Calculated properties

Calculations on Ag2SrSiS4 in I-42m with PBE yield an average volume per atom of 22 Å^3/atom.
With r2SCAN, we obtain for Mo2CrCl9 in P1 an average volume per atom of 23 Å^3/atom.
With r2SCAN, we obtain for Nb2Tl2F11 in I4/mmm an average volume per atom of 19 Å^3/atom.
Calculations on CeCo12B6 in R-3m with r2SCAN yield an average volume per atom of 10 Å^3/atom.
Calculations on NaB5C in P4/nmm with PBE yield an average volume per atom of 10 Å^3/atom.
With r2SCAN+rVV10, we obtain for Cr5O9Cl6 in Pm an average volume per atom of 20 Å^3/atom.
Calculations on VKCl3 in Pnma with r2SCAN+U yield an average volume per atom of 25 Å^3/atom.
As measured, CdO (Fm-3m) has a volume of 12.95 Å³/atom (diffraction). Calculations on cadmium monoxide in P6_3/mmc with r2SCAN+rVV10 yield an average volume per atom of 15 Å^3/atom.
Calculations on VCuCs2S4 in Imm2 with r2SCAN+rVV10 yield an average volume per atom of 28 Å^3/atom.
With r2SCAN, we obtain for CoMnO4H2 in Pm an average volume per atom of 9 Å^3/atom.
With PBE, we obtain for Cu2LaSrO4 in I4/mmm an average volume per atom of 14 Å^3/atom.
With r2SCAN+U, we obtain for VCs2O3 in Cmcm an average volume per atom of 19 Å^3/atom.
Calculations on FeLi3O4 in P2/c with r2SCANh yield an average volume per atom of 8 Å^3/atom.
When BeNaSb (P63/mmc) is measured, the volume is 23.10 Å³/atom (diffraction). Calculations on BeNaSb in P2_13 with r2SCAN yield an average volume per atom of 24 Å^3/atom.
Calculations on FeCrB2O6 in P2_1/c with r2SCAN+U yield an average volume per atom of 9 Å^3/atom.
Calculations on As2Se2S in P2_1/c with HSE06+D3 yield an average volume per atom of 23 Å^3/atom.
With r2SCAN+rVV10, we obtain for BeCu12La in Fm-3c an average volume per atom of 13 Å^3/atom.
With r2SCAN+D4, we obtain for H7P3O5Cl2 in P1 an average volume per atom of 14 Å^3/atom.
When BaAl2O4 (P6322) is measured, the volume is 14.88 Å³/atom (diffraction). With r2SCAN, we obtain for BaAl2O4 in I-4 an average volume per atom of 16 Å^3/atom.
Calculations on Al2Gd3 in P4_2/mnm with r2SCAN yield an average volume per atom of 27 Å^3/atom.
With PBE, we obtain for NaMn4As3 in P4/mmm an average volume per atom of 18 Å^3/atom.
With r2SCAN, we obtain for Co2YO4 in I4_1/a an average volume per atom of 11 Å^3/atom.
Calculations on Ti7Fe9Si2 in R-3m with r2SCAN yield an average volume per atom of 13 Å^3/atom.
Measurements on Ge5F12 (P21/c) find a volume of 15.12 Å³/atom (diffraction). Calculations on Ge5F12 in P2_1/c with r2SCAN+rVV10 yield an average volume per atom of 14 Å^3/atom.